DFT results

Co2GeMn (space group Fm-3m, No. 225), substitutional cadmium on the manganese site, 1 out of 8 by DFT-r2SCAN => lattice constant a 5.721 Å, mean distance from the doped site to its 8 nearest neighbours 2.547 Å, change in volume per atom 1.882 %
chalcopyrite zinc germanium phosphide, substitutional selenium on the zinc site, 1 out of 8 by DFT-HSE06 => theoretical widest gap near the Fermi level 1.450 eV, theoretical gap between filled and empty levels 1.450 eV; vs experiment: undoped ZnGeP2 (I-42d): band gap = 2.0 eV (single crystal, absorption edge and electroreflectance)
Sr6SeTe5 (space group C2/m), neutral Te vacancy (site 1 of 3), 36-atom cell, from the pure elements by SevenNet-l3i5 (machine-learned potential) => defect formation energy 2.47 eV
MgIrP (space group P21/c), (010) surface, 10.3 Å film by DFT-HSE06 (remark: doubtful: it includes the strain energy of another functional's geometry) => surface energy 1.52 J/m2
ordered Sn0.25Ge0.75S0.5Se0.5 (space group R3m, No. 160), neutral tin on the germanium site (site 2 of 3), 32 atoms per supercell, pure elements as reference by DFT (LDA) (remark: doubtful: it includes the strain energy of another functional's geometry) => defect formation energy -0.22 eV
(1 0 0) MoNV surface (space group P4/nmm, No. 129), 4.3 Å slab by PET-OMat-S (machine-learned potential) => surface energy 2.33 J/m2
UPd2Si2 (space group Fmmm) by DFT-PBEsol => density of states within about 0.4 eV of the Fermi level 1.487 states/eV per atom, largest spin moment on one atom 1.853 μB; vs experiment: UPd2Si2 (ThCr2Si2 type, I4/mmm): ordered moment = 1.9 μB (for U, 8 K, elastic neutron scattering)
MoRu5 (space group Amm2, No. 38) by HSE12s => density of states within about 0.4 eV of the Fermi level 0.676 states/eV per atom
VMnFeCo (space group F-43m), neutral Fe vacancy, 32-atom cell by DFT-r2SCAN (remark: doubtful) => mean outward shift of the defect site's first shell of neighbours 0.000 Å, largest shift of a host atom 0.054 Å
Cu2Y3Zn4, film with its surfaces parallel to the (001) planes, thickness: approx. 8 Å, indexing: ordered cell by DFT-r2SCAN => density of states within about 0.2 eV of the Fermi level 0.922 states/eV per atom
Pb7S3Se3Te (space group P1), Ga substituting for Pb (site 2 of 7), 1 in 14 by DFT-PBEsol => substitution energy 0.86 eV
double perovskite GdNbO6Sr2, substitutional yttrium on the strontium site, with 25% yttrium by DFT-r2SCAN => largest spin moment on one atom 6.917 μB
ScCu4P2 (space group P42/mnm), neutral Cu-on-Sc antisite, 28-atom cell, from the pure elements by DFT-r2SCAN => defect formation energy 3.71 eV
CrVO4-type O4PV by r2SCAN+D3(BJ)-ATM (remark: not the ground state) => largest spin moment on one atom 1.644 μB; vs experiment: ordered moment = 0.8 μB (for V, at 2 K, by neutron diffraction, on a powder)
Nb2W (space group I4/mmm), (001) surface, 14.6 Å film by r2SCAN+SOC => density of states within about 0.2 eV of the Fermi level 0.964 states/eV per atom
La5Pb3Se (space group P63/mcm) by rev-vdW-DF2 => density of states within about 0.4 eV of the Fermi level 0.738 states/eV per atom